Computed values

Sr3Ga3N5 (space group P-1, no. 2) by r2SCAN+rVV10 -> minimum interband spacing to the next-higher band over near-edge electron states 1.57 eV, effective electron mass m_n* in the direction of lowest mass 0.21 m₀, electron effective mass in the heaviest direction 0.27 m₀, abs(E_c↑ − E_c↓) 0.00 eV, splitting between the lowest and next conduction bands at the conduction band minimum 1.78 eV, minimum VB1–VB2 splitting over states near the VBM 0.14 eV
Nb10Ge7 (space group P-31m, no. 162), interstitial B by r2SCAN -> change in total cell magnetisation on addition of one boron atom 0.00 μ_B
Nb3Cr3N (space group Fd-3m, no. 227) by r2SCAN+rVV10 -> magnetization M 0.10 Bohr magnetons per atom
Sr4TiSn5O16 (space group Cm, no. 8), carriers: electrons by HSE06 with spin-orbit coupling where it matters, at 300 K -> HSE06 electron DOS mass 0.46 m₀
marcasite-type RuAs2 (space group Pnnm, no. 58) by HSE06 -> calculated smallest direct band-gap energy E_g,dir 1.55 eV, calculated E_g^SOC 0.97 eV; vs measured: band gap = 0.69 eV (powder, temperature-dependent resistivity)
Ho2GaTe (space group Cmcm, no. 63) by r2SCAN+rVV10 -> E_f -1.19 eV atom⁻¹
Fe13Si2 (space group P-1, no. 2) by r2SCAN -> E_f -0.12 eV atom⁻¹
Pr2C2S (space group C2/c, no. 15) by r2SCAN+rVV10 -> V/N 19.8 Å³/atom
wollastonite (CaSiO3) (space group P-1, no. 2), (10-1)-oriented surface by r2SCAN -> surface formation energy 0.89 J/m^2
CaTi2N3 (space group P-3m1, no. 164), (10-11)-oriented surface by r2SCAN -> work function Φ 1.44 eV
double perovskite Sr2MgUO6 by HSE06 with spin-orbit coupling where it matters, at 300 K -> HSE06 electron DOS mass 40.14 m₀
Mg4ZnSe5 (space group R3m, no. 160), neutral Se monovacancy, Se-rich by HSE06 -> E_f 4.10 eV
PdZnIn (space group Pnma, no. 62), (102)-oriented surface by r2SCAN -> surface formation energy 0.97 J/m^2
W3Fe3C (space group Fd-3m) by r2SCAN -> bulk modulus K 250 GPa
CaPd3Sn2 (space group C2/m) by r2SCAN -> calculated electronic band gap 0.00 eV
Pd2Si (space group I4/mmm, no. 139), (101)-oriented surface by r2SCAN -> surface formation energy 1.08 J/m^2